Calculated properties

MgZn2O3 in I-4m2 was studied in r²SCAN+rVV10 (remark: doubtful: it includes the strain energy of another functional's geometry), where its formation energy from the elements equals -2.10 eV atom⁻¹.

Within HSE06@PBE, trigonal Pb2MgF6 in P-3m1 is found to have a theoretical energy band gap of 5.84 eV.

monoclinic Cs4As3Cl3 in Cm was studied in PBEsol, where its theoretical Eg (direct) equals 0.461 eV.

Within LDA, hexagonal NbWMo2Se8 in P-6m2 (remark: doubtful: it includes the strain energy of another functional's geometry) is found to have a formation energy from the elements of -0.72 eV atom⁻¹.

tetragonal Ca2CdZnSe4 in P4/mmm was studied in PBE, where its C44 equals 22.31 GPa, its Poisson's ratio (Hill) equals 0.273, its longitudinal wave velocity of the polycrystalline aggregate equals 4.296 km s⁻¹, its shear sound speed (polycrystalline) equals 2.400 km s⁻¹ and its Debye temperature ΘD from the average sound velocity equals 274.3 K.

tetragonal Mg2PtZn in P4/mmm was studied in PBEsol, where its atomic volume equals 16.2 Å^3/atom.

tetragonal KCuTiN2 in P-4m2 ((001) in-plane biaxial strain of +0.5%) was studied in PET-OMAD-S (machine-learned potential), where its atomic volume equals 15.6 Å^3/atom.

Within PBE, trigonal WMoAl10 in P312 (4 GPa) is found to have a theoretical energy band gap of 0.00 eV.

Within CHGNet 0.3.0+D3(BJ) (machine-learned potential), trigonal ZrSnSSe3 in P3m1 ((0001) in-plane biaxial strain of +1%) is found to have an energy difference ΔE with respect to the unstrained lattice of 0.762 meV per atom and an average in-plane stress (σxx + σyy)/2 (tensile > 0) of 0.537 GPa.

hexagonal manganese diboride in P6/mmm ((0001) in-plane biaxial strain of +1.6%) was studied in LDA, where its DOS within ~0.4 eV of EF equals 0.338 states/eV per atom and its largest on-site spin moment equals 2.008 μ_B. As measured, unstrained MnB2 (P6/mmm) has an ordered moment of 2.6 μB (powder, for Mn, neutron diffraction).

Within Vashishta (force field), orthorhombic silicon(IV) oxide in Ama2 ((100) in-plane biaxial strain of +1%) is found to have an atomic volume of 14.8 Å^3/atom. In the lab, unstrained SiO2 (P3221) shows a volume of 12.56 Å³/atom (298 K, diffraction).

Within PBE, TiTaSi4 in F222 is found to have an atomic volume of 14.4 Å^3/atom.

tetragonal HfZr4O10 in I4/m was studied in LDA (remark: doubtful: it includes the strain energy of another functional's geometry), where its formation energy from the elements equals -3.86 eV atom⁻¹.

monoclinic Zr2NiZnAl2 in C2/m ((001) in-plane biaxial strain of -1%) was studied in PBEsol, where its DOS within ~0.2 eV of EF equals 0.708 states/eV per atom, its energy difference ΔE with respect to the unstrained lattice equals 2.025 meV per atom and its average in-plane stress (σxx + σyy)/2 (tensile > 0) equals -2.057 GPa.

Within PET-OMat-S (machine-learned potential), trigonal Y3C2Br in P-3m1 (remark: without LO-TO splitting) is found to have a highest-frequency Γ mode without LO–TO splitting of 514 1/cm.

Within SevenNet-0 (machine-learned potential), tetragonal Ti2CoCu in P4/mmm ((100) in-plane biaxial strain of -1%) is found to have an energy difference ΔE with respect to the unstrained lattice of 0.119 meV per atom and an average in-plane stress (σxx + σyy)/2 (tensile > 0) of -0.147 GPa.

trigonal Na2PdC2 in P-3m1 ((0001) in-plane biaxial strain of +1%) was studied in PBEsol (remark: doubtful), where its total (electronic + ionic) dielectric constant equals 12.8.

Within LDA, rhombohedral GeBiSbTe4 in R3m ((0001) in-plane biaxial strain of -0.8%) (remark: doubtful: the gap is so narrow that the bands may be crossed or inverted) is found to have a theoretical energy band gap of 0.03 eV. As measured, unstrained GeBiSbTe4 (trigonal, R-3m) has a band gap of 0.2 eV.

Within PBEsol, monoclinic Zr2TiGeO8 in Cm ((100) in-plane biaxial strain of +1%) is found to have an atomic volume of 13.2 Å^3/atom.

Within PBE, tetragonal MnCdGa4 in I4/mcm is found to have a theoretical E_CBM − E_VBM over the mesh k-points only (may exceed the true Eg, taken as 0 if below 0.1 eV) of 0.00 eV.

Within r2SCAN, monoclinic Hf2TaS5Se in Cm ((001) in-plane biaxial strain of -1.5%) is found to have a DOS within ~0.2 eV of EF of 0.271 states/eV per atom.

Within r2SCAN, rhombohedral AlB4N5 in R3m is found to have a hole effective mass (harmonic mean over directions) of 0.958 m₀.

rhombohedral Mg6ZnS7 in R-3m was studied in MACE-MPA-0 (machine-learned potential), where its lowest zone-center optical phonon frequency (negative if imaginary) equals 50.29 1/cm.

rhombohedral GeScSbS4 in R3m was studied in rVV10 (remark: doubtful), where its electron band mass equals 0.92 m₀.